Computed values

| Compound | Space group | System | Functional | Result | measured |
|---|---|---|---|---|---|
| MgCd2Te3 | C222 | C222-ordered, unlike-pair fraction 13% | DD-RSH-CAM+SOC | computed VBM–CBM gap 1.5 eV | - |
| LaCo2Zn2 | I4/mmm | on the lattice of LaPt2Zn2 | HSE06 hybrid DFT | computed VBM–CBM gap 0.0 eV | - |
| DyNi2Pb | Fm-3m | - | r2SCAN meta-GGA | density of electronic states g(E) within roughly 0.2 eV on either side of the Fermi level 2.261 states/eV per atom; average Fermi velocity 1.225 10⁵ m/s; spin polarization P close to the Fermi level -71.22 %; largest on-site spin moment 4.761 μB | - |
| VCrIr6 | P4/mmm | - | r2SCAN meta-GGA | density of electronic states g(E) within roughly 0.2 eV on either side of the Fermi level 0.676 states/eV per atom; spin polarization P close to the Fermi level 39.30 %; largest on-site spin moment 2.498 μB | - |
| PbZn3SSe3 | Pmm2 | uniaxial [010] strain of +1.5%, laterally clamped | GLLB-SC | computed VBM–CBM gap 1.4 eV | - |
| TiCrAs2 | Pmc21 | fixed TiMoAs2 cell | HSE06 hybrid DFT | computed VBM–CBM gap 0.0 eV | - |
| MgVO3 | Cmcm | (100)-plane biaxial strain: +0.8% | r2SCAN meta-GGA | mean atomic volume 14 Å3/atom | unstrained MgVO3 (Cmmm): volume 13.88 Å³/atom (diffraction) |
| Fe6CN2 | P-31m | - | DFT (PBEsol) | stiffness matrix element C13 240.6 GPa; stiffness matrix element C33 380.7 GPa; stiffness matrix element C44 115.7 GPa; largest on-site spin moment 1.455 μB; magnetocrystalline anisotropy energy E_MCA (positive favors an easy axis) -0.066 meV per atom; MAE per unit volume (positive for easy-axis anisotropy) -1.166 MJ/m³ | - |
| NaBaZnSb | F-43m | fixed NaBaHgSb cell | mBJ | computed VBM–CBM gap 0.9 eV | - |
| Pd3Ni3Ag2AuSn6 | R3 | (10-10)-plane biaxial strain: +2% | HSE06 hybrid DFT | density of electronic states g(E) within roughly 0.4 eV on either side of the Fermi level 0.273 states/eV per atom; strain energy Es 7.060 meV per atom; average in-plane stress (tensile positive) 3.123 GPa | - |
| WSe2 | P-6m2 | (0001)-plane biaxial strain: +1.5% | rev-vdW-DF2 | conduction-band effective mass 0.56 m₀ | - |
| RhNiSi3Ge | P21/m | - | optPBE-vdW | computed VBM–CBM gap 0.0 eV | - |